{"formula": "Ir2MnTa", "sg": "I-4m2", "xc": "WC", "remark": "not the ground state", "mean density of states in a window of roughly ±0.2 eV centred on E_F [states/eV per atom]": 0.836, "Fermi velocity averaged over the Fermi surface [10⁵ m/s]": 2.851, "spin polarisation near the Fermi level [%]": 21.98, "largest local spin magnetic moment μ_spin [μB]": 2.640}
{"formula": "Gd2BaO3", "sg": "C2/m", "xc": "HISS", "mean density of states in a window of roughly ±0.4 eV centred on E_F [states/eV per atom]": 0.281, "largest local spin magnetic moment μ_spin [μB]": 7.009}
{"formula": "Al3RuTa2", "sg": "R-3m", "xc": "HSE06 hybrid DFT", "remark": "without LO-TO splitting", "highest phonon wavenumber at q = 0 (without LO–TO splitting) [cm-1]": 541}
{"formula": "In7As2P5", "sg": "R3m", "xc": "r2SCAN+D3(BJ)-ATM", "mean atomic volume [Å³/atom]": 26.2}
{"formula": "Ba2CuAuO4", "sg": "P4/mmm", "case": "-2% biaxial strain in the (100) plane", "xc": "DFT-LDA", "magnetization M [μ_B/atom]": 0.00}
{"formula": "Y2TeSeF2", "sg": "C2/m", "case": "+1% biaxial strain in the (010) plane", "xc": "GGA-PBEsol", "remark": "without LO-TO splitting", "highest phonon wavenumber at q = 0 (without LO–TO splitting) [cm-1]": 429}
{"formula": "Y2ScAg", "sg": "P4mm", "xc": "HSE06 hybrid DFT", "calculated band-gap energy [eV]": 0.00}
{"formula": "Al4ZrSc", "sg": "F-43m", "xc": "DFT-LDA", "mean density of states in a window of roughly ±0.2 eV centred on E_F [states/eV per atom]": 0.395}
{"formula": "Pb2Ge2SeSTe2", "sg": "Pm", "xc": "HSE06 hybrid DFT", "remark": "doubtful: the cells may differ in a second way, such as a distortion that only some of them made, so their differences needn't come from the stated change", "calculated band-gap energy [eV]": 1.34}
{"formula": "titanium monoselenide", "sg": "P4/mmm", "xc": "r2SCAN+rVV10", "mean density of states in a window of roughly ±0.4 eV centred on E_F [states/eV per atom]": 0.529}
{"formula": "PdF2-type magnesium fluoride", "case": "at 2 GPa", "xc": "DD-r2SCANH", "calculated min. direct gap [eV]": 13.41, "experiment": "MgF2 (P42/mnm) at ambient pressure: band gap = 12.4 eV (reflectance)"}
{"formula": "PtSnHf2Se8", "sg": "P2/m", "xc": "sX-LDA", "calculated band-gap energy [eV]": 0.00}
{"formula": "MgCu2GeSe4", "sg": "I-42m", "case": "-1.5% uniaxial strain along [001]", "xc": "GGA-PBEsol", "remark": "without LO-TO splitting", "highest phonon wavenumber at q = 0 (without LO–TO splitting) [cm-1]": 282}
{"formula": "calcium nitride hydride", "sg": "P-3m1", "xc": "HSE06 hybrid DFT", "lattice constant a [Å]": 3.497, "unit-cell parameter c [Å]": 6.168, "theoretical density [g/cm^3]": 2.420, "mean nearest-neighbour (NN) spacing [Å]": 2.467}
{"formula": "Zn4Ti3Hf", "sg": "I4/mmm", "xc": "vdW-DF-cx", "softest optical mode frequency at q = 0 (negative if unstable) [cm-1]": 78.53}
{"formula": "Mo3Co", "sg": "Immm", "xc": "GGA-PBEsol", "Poisson's ratio ν_H in the Hill approximation": 0.342, "isotropic aggregate V_P [km s⁻¹]": 6.082, "aggregate shear-wave velocity V_S [km s⁻¹]": 2.980, "θ_D from elastic constants [K]": 411.4}
{"formula": "HfTi3Zn2", "sg": "P4mm", "case": "on the lattice of HfTi3Cu2", "xc": "HSE06 hybrid DFT", "calculated band-gap energy [eV]": 0.00}
{"formula": "Ca2ICl3", "sg": "Cm", "xc": "evGW@r2SCAN", "calculated band-gap energy [eV]": 7.49}
{"formula": "RaS2", "sg": "C2/c", "xc": "HISS", "remark": "doubtful", "effective mass of electrons [m_e]": 0.49}
{"formula": "magnesium indium sulfide", "sg": "I-4", "xc": "GGA-PBEsol", "mean atomic volume [Å³/atom]": 24.8, "experiment": "MgIn2S4 (Fd-3m): volume = 21.80 Å³/atom (diffraction)"}
{"formula": "Sc2InN3", "sg": "P-3m1", "case": "+1% uniaxial strain along [0001]", "xc": "DFT-LDA", "strain energy E_s [meV/atom]": 1.153, "uniaxial stress σ (positive in tension) [GPa]": 3.605}
{"formula": "NiSrP", "sg": "P-6m2", "xc": "GGA-PBEsol", "elastic stiffness coefficient c13 [GPa]": 43.03, "elastic stiffness coefficient c33 [GPa]": 127.9, "elastic stiffness coefficient c44 [GPa]": 40.83, "Poisson's ratio ν_H in the Hill approximation": 0.281, "isotropic aggregate V_P [km s⁻¹]": 5.366, "aggregate shear-wave velocity V_S [km s⁻¹]": 2.964}
{"formula": "Zn4Au4CdMgBa2", "sg": "C2/m", "xc": "r2SCAN meta-GGA", "theoretical density [g/cm^3]": 8.931, "mean nearest-neighbour (NN) spacing [Å]": 2.819, "lattice constant a [Å]": 17.10, "unit-cell parameter b [Å]": 4.526, "unit-cell parameter c [Å]": 7.894, "conventional unit-cell parameter β [deg]": 117.2}
{"formula": "AlMg3Pd4", "sg": "I4/mmm", "xc": "GGA-PBEsol", "mean density of states in a window of roughly ±0.2 eV centred on E_F [states/eV per atom]": 0.411, "G_Hill [GPa]": 29.57, "Young's modulus E in the Hill approximation [GPa]": 81.84, "elastic stiffness coefficient c11 [GPa]": 187.8, "elastic stiffness coefficient c12 [GPa]": 53.16, "elastic stiffness coefficient c13 [GPa]": 112.7}